First-principles data

- ordered GeS₀.₅Se₀.₅ (Pmc2₁), 2D form, 2L: rev-vdW-DF2 reciprocal of the direction-averaged inverse hole effective mass 0.422 m_0
- Cd₂Zn₂S₃Se (Cm): DFT-PBEsol density ρ 4.864 g cm⁻³, mean nearest-neighbor separation 2.403 Å, cell parameter a 14.72 Å, b-axis lattice constant 3.973 Å, unit-cell edge length c 6.966 Å, cell angle beta (conventional cell) 117.2 deg
- ZnCdPF(11-20) slab (P-6m2), 8.1 Å slab: DFT-PBEsol electron affinity 4.14 eV
- Ge4Te3Se, sheet: HSE06@PBE E_vac − E_VBM 4.51 eV
- In2GaAl2P5 (Cm): DFT-PBEsol volume per atom 22.2 Å³ per atom
- SnS2 (Fd-3m), (001) surface, 5.3 Å film: DFT-PBE E_vac − E_VBM 5.94 eV; vs expt.: SnS2 (2H polytype, hexagonal layered, P-3m1): ionisation energy 6.44 eV (single crystal, (001) face, 300 K, XPS valence band and secondary electron cut-off)
- MoWNb(11-20) slab (P3m1), 6.7 Å slab: DFT-PBEsol computed Eg 0.00 eV
- ordered PbS₀.₅Se₀.₅ (R-3m): PET-OMat-S (machine-learned potential) volume per atom 28.5 Å³ per atom
- ordered Ga₀.₆Al₀.₄As (Cm): DFT-PBEsol volume per atom 23.0 Å³ per atom
- NiTe2 (Pa-3), neutral Ni vacancy, 24-atom cell, Te-rich: DFT-PBEsol (remark: doubtful) E_f 0.16 eV
- ordered Cd₀.₂Hg₀.₈Se(100) slab (I-4m2), 4.4 Å slab: r²SCAN+D3(BJ) E_vac − E_VBM 5.70 eV
- ordered Ge₀.₅Si₀.₅O₂(100) slab (P-42₁m), 8.6 Å slab: SCAN electron affinity 5.30 eV